ordered CsTlBr0.5Cl2.5 (No. 107)
functional: DFT (PBEsol)
volume: 35 Å³/atom

ZrNbN2 (No. 187)
functional: PET-OMat-S (machine-learned potential)
volume: 11 Å³/atom

GeScSbSe4 (No. 119)
functional: r2SCAN meta-GGA
volume: 25 Å³/atom

GeSi3O8 (C2), at 4 GPa
functional: DFT (PBEsol)
volume: 12 Å³/atom

ordered PbAl0.25Ga0.75SiH (No. 156)
functional: MACE-MPA-0 (machine-learned potential)
remark: doubtful: it relaxed to a cell whose proportions differ from the given one's by over 8%
volume: 20 Å³/atom

theta-alumina, (001)-plane biaxial strain: +4.5%
functional: rigid-ion Morse (force field)
volume: 9 Å³/atom
observed: unstrained Al2O3 (C2/m): volume 9.37 Å³/atom (diffraction)

rock-salt niobium carbide
functional: r2SCAN meta-GGA
volume: 11 Å³/atom
observed: volume 11.16 Å³/atom (diffraction)

Ti3HfCN3 (No. 38), (100)-plane biaxial strain: +0.75%
functional: GFN1-xTB (tight binding)
volume: 10 Å³/atom

SnSi2Ge3 (No. 119)
functional: DFT (PBE)
volume: 24 Å³/atom

AlSb (F-43m)
functional: r2SCAN meta-GGA
volume: 30 Å³/atom
observed: volume 28.86 Å³/atom (diffraction)

nitratine (NaNO3) (R-3c)
functional: CHGNet 0.3.0+D3(BJ) (machine-learned potential)
volume: 12 Å³/atom
observed: volume 12.28 Å³/atom (diffraction)

ordered Sn0.5Si0.5O2 (No. 5)
functional: MACE-MPA-0+D3(BJ) (machine-learned potential)
volume: 18 Å³/atom

Pb2MgMoO6 (I4/m), -1% biaxial strain in the (001) plane
functional: PET-OMat-S (machine-learned potential)
volume: 13 Å³/atom

Sc2FeAlO6 (No. 225)
functional: DFT (PBE)
volume: 10 Å³/atom

InGaAlP3 (Cm)
functional: GFN1-xTB (tight binding)
volume: 23 Å³/atom

ruthenium diselenide (RuSe2) (No. 58), uniaxial strain ε = -0.8% along [010]
functional: DFT (PBEsol)
volume: 18 Å³/atom
observed: unstrained RuSe2 (Pa-3): volume 17.41 Å³/atom (diffraction)

AgBiSCl2 (No. 63)
functional: DFT-LDA
volume: 22 Å³/atom
observed: volume 24.02 Å³/atom (diffraction)

Ca2Ni21B6 (No. 225)
functional: DFT (PBE)
volume: 10 Å³/atom

MgMnSeTe (No. 25)
functional: DFT-LDA
volume: 27 Å³/atom

ruthenium diboride (RuB2) (No. 59), (001)-plane biaxial strain: +2.4%
functional: r2SCAN+rVV10
volume: 9 Å³/atom
observed: unstrained RuB2 (Pmmn): volume 8.97 Å³/atom (diffraction)

InGa (Pm-3m)
functional: DFT (PBE)
volume: 24 Å³/atom

ordered InP0.5As0.5 (No. 160), uniaxial strain ε = +3% along [11-20]
functional: LAK
volume: 29 Å³/atom

Mo (Im-3m)
functional: DFT-LDA
volume: 15 Å³/atom
observed: volume 15.59 Å³/atom (diffraction)

Ti2Te3 (No. 163), uniaxial strain ε = -0.8% along [0001]
functional: r2SCAN meta-GGA
volume: 25 Å³/atom